{"compound": "ZnMgF4", "space_group": "P-421m", "method": "SevenNet-0 (machine-learned potential)", "formation energy from the elements [eV/atom]": -2.90}
{"compound": "stephanite (Ag5SbS4)", "method": "SCAN", "remark": "doubtful: it includes the strain energy of another functional's geometry", "formation energy from the elements [eV/atom]": -0.16}
{"compound": "Na4K3CsSe4", "space_group": "P-43m", "method": "RPBE", "remark": "doubtful: it includes the strain energy of another functional's geometry", "formation energy from the elements [eV/atom]": -0.95}
{"compound": "GaIn2Se3", "space_group": "P1", "method": "DFT (LDA)", "remark": "doubtful: it includes the strain energy of another functional's geometry", "formation energy from the elements [eV/atom]": -0.49}
{"compound": "Ga5In3As8", "space_group": "Amm2", "method": "DFT (LDA)", "formation energy from the elements [eV/atom]": -0.26}
{"compound": "AgW3Ta", "space_group": "Cm", "method": "DFT-PBE", "formation energy from the elements [eV/atom]": 0.32}
{"compound": "GaScN2", "space_group": "P3m1", "method": "DFT-r2SCAN", "formation energy from the elements [eV/atom]": -1.22}
{"compound": "Ge3N4", "space_group": "I-43d", "method": "SevenNet-0 (machine-learned potential)", "formation energy from the elements [eV/atom]": -0.06, "measured": "Ge3N4 (phase not stated): formation enthalpy = -15.1 kcal/mol (298 K)"}
{"compound": "Zn6CdMgO8", "space_group": "Pm", "method": "DFT-PBE", "formation energy from the elements [eV/atom]": -1.52}
{"compound": "TiHfO4", "space_group": "P21", "method": "SevenNet-0 (machine-learned potential)", "formation energy from the elements [eV/atom]": -3.26, "measured": "TiHfO4 (orthorhombic alpha-PbO2 type, disordered, Pbcn): formation enthalpy = -2034 kJ/mol (powder, 298 K, oxide-melt solution calorimetry with tabulated oxide enthalpies)"}
{"compound": "WMo3N4", "space_group": "P-3m1", "method": "DFT-PBE", "remark": "doubtful: it includes the strain energy of another functional's geometry", "formation energy from the elements [eV/atom]": -0.38}
{"compound": "K2AlBZrO6", "space_group": "R3m", "method": "DFT-PBEsol", "remark": "doubtful: it includes the strain energy of another functional's geometry", "formation energy from the elements [eV/atom]": -2.61}
{"compound": "SnGe2SiO8", "space_group": "Imm2", "method": "DFT-PBEsol", "formation energy from the elements [eV/atom]": -1.97}
{"compound": "MoWS2Te2", "space_group": "Cm", "system": "two-dimensional structure, thickness 1 layer", "method": "PET-OMAD-S+D3(BJ) (machine-learned potential)", "formation energy from the elements [eV/atom]": -0.36}
{"compound": "LiNbO3-type ZnGeO3", "space_group": "R3c", "method": "MACE-MPA-0+D3(BJ) (machine-learned potential)", "formation energy from the elements [eV/atom]": -1.71}
{"compound": "Sb3GaSe4Te2", "space_group": "Cm", "method": "PET-MAD-S 1.6 (machine-learned potential)", "remark": "doubtful: it includes the strain energy of another functional's geometry", "formation energy from the elements [eV/atom]": -0.26}
{"compound": "CdSrNa2Sb2", "space_group": "Pmc21", "method": "PBE+D3(BJ)", "remark": "doubtful: it includes the strain energy of another functional's geometry", "formation energy from the elements [eV/atom]": -0.63}
{"compound": "TaPO5", "space_group": "P4/nmm", "method": "r2SCAN+rVV10", "remark": "doubtful: it includes the strain energy of another functional's geometry", "formation energy from the elements [eV/atom]": -2.87}
{"compound": "Ni2Pt3CoFe2", "space_group": "Fmm2", "method": "DFT-PBEsol", "formation energy from the elements [eV/atom]": -0.08}
{"compound": "SnZrSrBaO6", "space_group": "Pmmm", "method": "MACE-MPA-0+D3(BJ) (machine-learned potential)", "formation energy from the elements [eV/atom]": -2.96}
{"compound": "Rb3CsCl4", "space_group": "Im-3m", "method": "DFT-PBEsol", "formation energy from the elements [eV/atom]": -1.95}
{"compound": "ZrSeS2", "space_group": "Pm", "method": "rev-vdW-DF2", "formation energy from the elements [eV/atom]": -1.30}
{"compound": "SnCs2Cl3I3", "space_group": "Fmm2", "method": "PET-OMAD-S (machine-learned potential)", "formation energy from the elements [eV/atom]": -1.31}
{"compound": "ε-Cu3Sn", "space_group": "Pmmn", "method": "DFT-PBEsol", "formation energy from the elements [eV/atom]": -0.03, "measured": "formation enthalpy = -32.8 kJ/mol (orthorhombic Cu3Ti type)"}